First-principles data

K4TlBr5 (Immm) / r2SCAN+rVV10 / E$_f$: -1.77 eV atom⁻¹
CdCrPuO6 (P-31c) / r2SCAN+U / E$_f$: -2.08 eV atom⁻¹
La2ScCu2 (P4/mbm) / r2SCAN / E$_f$: -0.08 eV atom⁻¹
Fe$_6$Co$_5$Ir (Immm) / r2SCAN / E$_f$: -0.21 eV atom⁻¹
La$_2$RhPd (C2/m) / r2SCAN / E$_f$: -0.84 eV atom⁻¹
Ca3Rh3Zn (Cmcm) / r2SCAN / E$_f$: -0.46 eV atom⁻¹
TiMn$_2$Ir$_3$ (Cmmm) / r2SCAN / E$_f$: -0.66 eV atom⁻¹
VCoCuAl (F$\bar{4}$3m) / r2SCAN / E$_f$: -0.22 eV atom⁻¹
rock-salt ErSb (Fm-3m) / r2SCAN+rVV10 / E$_f$: -1.35 eV atom⁻¹ [measured: formation enthalpy = -218 kJ/mol (direct-reaction calorimetry)]
Y$_3$Mg$_3$CuGa$_2$ (P$\bar{6}$2m) / r2SCAN / E$_f$: -0.48 eV atom⁻¹
Rb4CaF5 (I4/m) / r2SCAN / E$_f$: -2.97 eV atom⁻¹
Ra$_2$BiIrO$_6$ (Fm$\bar{3}$m) / r2SCAN / E$_f$: -1.85 eV atom⁻¹
Sr$_3$Zn$_4$Sn$_4$ (Immm) / r2SCAN / E$_f$: -0.50 eV atom⁻¹
SrGa$_4$O$_7$ (Pmn2$_1$) / r2SCAN / E$_f$: -2.24 eV atom⁻¹
MgIn$_3$ (I4/mmm) / r2SCAN / E$_f$: -0.07 eV atom⁻¹
beta-MgAgSb (P4/nmm) / r2SCAN / E$_f$: -0.24 eV atom⁻¹